First-principles data

- Li2Sn3O7 [P-1]: G0W0 with spin-orbit coupling calculated band-gap energy 4.67 eV
- hexagonal CsRb3V4F12 [No. 194]: HSE06 calculated band-gap energy 3.61 eV
- tetragonal Au2Al3Pb [No. 129]: r2SCAN calculated band-gap energy 0.00 eV
- monoclinic CeZnV2O8 [No. 12]: HSE06 calculated band-gap energy 3.57 eV
- CdI2-type tin diselenide, start: r²SCAN: GW (G0W0@r2SCAN) calculated band-gap energy 1.47 eV [measured: band gap = 1.0 eV (n-type)]
- monoclinic CsKBiS2 [No. 7]: r2SCAN+rVV10 calculated band-gap energy 1.97 eV
- rhombohedral RbBe2ScAl6V2O18 [No. 166]: HSE06 calculated band-gap energy 4.35 eV
- calcite-type gallium borate: r2SCAN calculated band-gap energy 4.95 eV
- Ru2HfGe [Fm-3m]: HSE06 calculated band-gap energy 0.53 eV
- cubic ScNiAs [No. 216]: r2SCANh calculated band-gap energy 0.91 eV
- monoclinic dysprosium oxide: HSE06 (remark: 4f levels left out) calculated band-gap energy 5.56 eV [measured: Dy2O3 (Ia-3): band gap = 5.0 eV]
- hexagonal HgWS2 [No. 187]: HSE06 calculated band-gap energy 0.07 eV
- Zn29In2O32 [Amm2]: HSE06 calculated band-gap energy 1.95 eV
- Mg8Be8PbSn15P32 [I-4]: an optimally tuned hybrid with spin-orbit coupling calculated band-gap energy 1.57 eV
- monoclinic GeAs [C2/m]: HSE06 calculated band-gap energy 0.74 eV [measured: band gap = 0.8 eV (monoclinic layered, single crystal, 77 K, scanning tunnelling spectroscopy)]
- tetragonal NbO(AsO4) [No. 85]: DD-r2SCANH with spin-orbit coupling calculated band-gap energy 5.92 eV
- rhombohedral K2Mg5SnO8 [No. 166]: r2SCAN+rVV10 calculated band-gap energy 3.17 eV
- tetragonal LiCuSiS3 [No. 136]: HSE06 calculated band-gap energy 3.18 eV
- monoclinic Al2Te3 (aluminum telluride) [No. 9]: HSE06 calculated band-gap energy 2.16 eV [measured: Al2Te3 (phase not stated): band gap = 2.5 eV]
- orthorhombic Ag2Nb3Se6 [No. 60]: r2SCAN calculated band-gap energy 0.00 eV
- ZnAl2SnP4 [I-42m]: HSE06 calculated band-gap energy 2.01 eV
- Cd2Si2AsP3 [C2]: DD-RSH-CAM with spin-orbit coupling calculated band-gap energy 1.92 eV
- tetragonal BaAg2SiTe4 [No. 121]: r2SCAN+rVV10 calculated band-gap energy 0.24 eV
- triclinic ZnSn3O7 [No. 2]: HSE06 calculated band-gap energy 2.93 eV
- HoBiIn2O6 [Pmc21]: r2SCAN (remark: 4f levels left out) calculated band-gap energy 3.09 eV
- triclinic Cs2NaTaTe4 [No. 2]: HSE06 calculated band-gap energy 2.23 eV
- rhombohedral BiAl(BO3)2 [No. 148]: HSE06 calculated band-gap energy 5.60 eV
- diopside (calcium magnesium metasilicate): r2SCAN+rVV10 calculated band-gap energy 5.96 eV
- orthorhombic K2PtSb2 [No. 65]: HSE06 calculated band-gap energy 0.00 eV
- orthorhombic BeRe3N6 [No. 36]: r2SCAN calculated band-gap energy 0.00 eV
- Cs2NaYH6 [Fm-3m]: PBE0 calculated band-gap energy 4.65 eV
- Pd4Hg5Sb [Cmmm]: r2SCAN calculated band-gap energy 0.00 eV